Formula & Symmetry & Theory & Calculated E$_{gap}$ [eV] & measured \\
\hline
Fe3(BO3)2 & Pnnm & r2SCAN+U & 2.56 & - \\
Cs$_{2}$Na$_{2}$SnSi$_{11}$As$_{8}$P$_{4}$ & Pm & hybrid DFT (HSE06) & 2.07 & - \\
GdIn$_{11}$Ge$_{6}$Te$_{35}$Se & P1 & r2SCAN+rVV10 & 0.92 & - \\
beryllium telluride BeTe & P6$_{3}$mc & hybrid DFT (HSE06) & 2.88 & BeTe (zincblende, F-43m): band gap 2.7 eV \\
Ba3PaTa5O18 & P321 & DD-r2SCANH with spin-orbit coupling & 6.63 & - \\
MnPd$_{15}$PS$_{15}$ & P1 & hybrid DFT (HSE06) & 0.65 & - \\
LaBiOS2 & P4/nmm & G0W0 with spin-orbit coupling & 0.83 & optical gap 1.0 eV (from a Tauc plot that assumes a direct transition, at an unstated temperature, by diffuse reflectance, on a powder) \\
thorium neptunium oxide ThNp$_{3}$O$_{8}$ & Pm$\bar{3}$m & hybrid DFT (HSE06) & 3.04 & - \\
ThZnAsN & P4/nmm & r2SCAN+rVV10 & 0.59 & - \\
Ga$_{2}$SiTe & P$\bar{4}$m2 & r2SCAN+rVV10 & 0.45 & - \\
Ga2Ti2Sn2O9 & Pbcn & DFT (r2SCAN) & 2.04 & - \\
Rh-Cu-Cd compound Rh$_{4}$CuCd$_{5}$ & P4/m & DFT (r2SCAN) & 0.00 & - \\